When ordered Si<sub>1.5</sub>Ge<sub>0.5</sub>C (space group Imm2, no. 44) (-4.5% biaxial strain in the (001) plane) is calculated with PET-OMat-S (machine-learned potential), the volume is 13 Å³ per atom.
We ran PET-OMAD-S (machine-learned potential) on cubic LaAlO3 (space group Pm-3m) (-0.75% biaxial strain in the (001) plane) and found that its volume is 11 Å³ per atom. In experiments on unstrained LaAlO3 (Pm-3m), the volume is 11.08 Å³/atom (diffraction).
When the tantalum niobium oxide TaNbO<sub>5</sub> (space group Pmm2, no. 25) (-1% biaxial strain in the (100) plane) is calculated with PBE, the volume is 14 Å³ per atom.
We ran PBEsol on the lutetium tungsten arsenide LuWAs<sub>3</sub> (space group R-3c, no. 167) and found that its volume is 21 Å³ per atom.